Crystal & Space group & measured & Functional & Remark & Result \\
\hline
orthorhombic Al6TiTa & #65 & - & r2SCAN+rVV10 & - & D(E) averaged from about 0.4 eV below to about 0.4 eV above EF 0.287 states/eV per atom \\
cubic Al2RuNi & #225 & - & DFT-r2SCAN & - & D(E) averaged from about 0.4 eV below to about 0.4 eV above EF 0.344 states/eV per atom \\
cubic ordered Na0.25Li0.75 & #225 & - & DFT-PBE & - & D(E) averaged from about 0.4 eV below to about 0.4 eV above EF 0.483 states/eV per atom; G_VRH 3.85 GPa; Young's modulus (Voigt–Reuss–Hill average) 10.43 GPa; highest zone-center phonon frequency of the computed cell 270.2 cm^-1; mixing enthalpy (reference states: Li and Na, both in space group Im-3m) 46.25 meV per atom; VRH Poisson's ratio 0.354 \\
cubic Ta3Sb & #223 & - & vdW-DF-cx & - & D(E) averaged from about 0.4 eV below to about 0.4 eV above EF 0.515 states/eV per atom \\
RuIr & P4/mmm & - & DFT-PBEsol & - & D(E) averaged from about 0.4 eV below to about 0.4 eV above EF 0.911 states/eV per atom; G_VRH 249.1 GPa; Young's modulus (Voigt–Reuss–Hill average) 611.0 GPa; highest zone-center phonon frequency of the computed cell 188.0 cm^-1; mixing enthalpy (reference states: Ir and Ru, both in space group Fm-3m) -91.50 meV per atom; VRH Poisson's ratio 0.227 \\
Rb3W & Fm-3m & - & PW91 & doubtful & D(E) averaged from about 0.4 eV below to about 0.4 eV above EF 3.044 states/eV per atom \\
tetragonal ordered ScSb0.5P0.5 & #123 & - & DFT-PBE & - & D(E) averaged from about 0.4 eV below to about 0.4 eV above EF 0.153 states/eV per atom; enthalpy of mixing ΔH_mix from the Fm-3m end members ScSb and ScP 131.4 meV per atom \\
rock-salt ZrC & - & - & DFT (LDA) & - & D(E) averaged from about 0.4 eV below to about 0.4 eV above EF 0.161 states/eV per atom \\
cubic Cd3SrO4 & #221 & - & DFT (LDA) & doubtful & D(E) averaged from about 0.4 eV below to about 0.4 eV above EF 0.034 states/eV per atom \\
NaCl-type HfC & - & - & DFT-r2SCAN & - & D(E) averaged from about 0.4 eV below to about 0.4 eV above EF 0.128 states/eV per atom; polarization-averaged intraband plasma energy 3.672 eV; ⟨ρλ⟩ (orientational average) 27.96 10⁻¹⁶ Ω m² \\
MgCd & Pmma & - & AM05 & - & D(E) averaged from about 0.4 eV below to about 0.4 eV above EF 0.294 states/eV per atom \\
B2 CuY & - & C11 = 113.4 GPa (300 K, experiment quoted from Morris et al. 2004), C12 = 48.4 GPa (300 K, experiment quoted from Morris et al. 2004), C44 = 31.9 GPa & DFT-PBEsol & - & D(E) averaged from about 0.4 eV below to about 0.4 eV above EF 0.703 states/eV per atom; G_VRH 38.31 GPa; Young's modulus (Voigt–Reuss–Hill average) 98.76 GPa; c11 125.0 GPa; c12 54.41 GPa; c44 40.45 GPa \\
tetragonal PdIr & #123 & - & DFT-r2SCAN & - & D(E) averaged from about 0.4 eV below to about 0.4 eV above EF 1.240 states/eV per atom; mixing enthalpy (reference states: Pd and Ir, both in space group Fm-3m) 188.4 meV per atom \\
cubic ordered Zr0.25Ti0.75C & #221 & - & DFT-PBE & - & D(E) averaged from about 0.4 eV below to about 0.4 eV above EF 0.166 states/eV per atom; enthalpy of mixing ΔH_mix from the Fm-3m end members ZrC and TiC 77.33 meV per atom \\
cubic AuAg3Mg4 & #229 & - & DFT-PBE & - & D(E) averaged from about 0.4 eV below to about 0.4 eV above EF 0.297 states/eV per atom; highest zone-center phonon frequency of the computed cell 243.8 cm^-1; enthalpy of mixing ΔH_mix from the Pm-3m end members MgAg and MgAu -3.685 meV per atom \\
cubic Al & #225 & shear modulus = 26 GPa (typical value), Young's modulus = 70 GPa (thin rod), C11 = 106.8 GPa (fcc, single crystal), C12 = 62.2 GPa (cubic, single crystal), Poisson's ratio = 0.33 (cast) & DFT-PBE & doubtful & D(E) averaged from about 0.4 eV below to about 0.4 eV above EF 0.375 states/eV per atom; G_VRH 27.05 GPa; Young's modulus (Voigt–Reuss–Hill average) 72.62 GPa; c11 99.75 GPa; c12 65.09 GPa; VRH Poisson's ratio 0.342 \\